First-principles data

Calculations on GaIn3Se3 (space group Pnnm, #58) with DFT-r2SCAN yield a B0 of 28 GPa.

Calculations on GaO4Pd2V (space group R-3m, #166) with DFT-r2SCAN yield an E_form of -1.6 eV per atom.

Calculations on Au2CuTaTe4 (space group P42/n, #86) with DFT-HSE06 yield a calculated direct gap Eg^dir of 1.55 eV.

With DFT-r2SCAN, we obtain for Cs6O7Sn2(101) surface (space group P21/c, #14) an ionization potential (IP) of 3.7 eV.

Calculations on O2Y2Zn (space group I4/mmm, #139) with r²SCAN, for the best-conducting or the mean polarisation yield a lowest plasmon energy (best-conducting or mean polarization) of 3.35 eV.

With isotropic Eliashberg theory in r²SCAN, we obtain for rock-salt SSc (space group Fm-3m, #225) (spin-orbit: if heavy) an isotropic Eliashberg Tc of 8.2 K. When it is measured, the superconducting temperature is 4.8 K (by specific heat, on a polycrystal).

With r²SCAN+U, we obtain for Cu2O8Pd3 (space group P-1, #2) a shear modulus G of 41 GPa and a Young's modulus E of 106 GPa.

With r²SCAN+rVV10, we obtain for the (113) surface of Rb4O (space group I4/mmm) a γ_surf of 0.2 J/m2.

With Boltzmann equation in r²SCAN, we obtain for orthorhombic MgGeN2 (space group Pna21) (temperature: 300) an average κL (r2SCAN, 300 K) of 65.4 W/(m·K), a minimum over directions of the lattice thermal conductivity κl at 300 K from r2SCAN Boltzmann transport of 62.60 W/(m·K), a max-to-min anisotropy ratio of the phonon thermal conductivity at 300 K from r²SCAN BTE calculations of 1.08, a mean fractional phonon linewidth at T = 300 K from r²SCAN Boltzmann transport calculations of 0.41 % and an off-diagonal share of the lattice thermal conductivity at 300 K from r2SCAN Boltzmann transport of 0.40 %.

With optB88-vdW, we obtain for AlAsSe3 (space group Cmc21, #36) an E_form of -0.5 eV per atom.

Calculations on MoO2 (space group Fm-3m) with r²SCAN+U yield a site magnetic moment (max.) of 1.32 μB, a saturation magnetisation μ_0M_s of 0.77 T and an energy of the lowest non-ferromagnetic order relative to the ferromagnetic state of 25 meV per magnetic atom.

Calculations on BiHLa4O3Te (space group Pmm2, #25) with DFT-HSE06 yield a calculated direct gap Eg^dir of 0.27 eV, a D_calc of 7.05 g/cc and an energy above the lowest-energy combination of other phases of 22 meV per atom.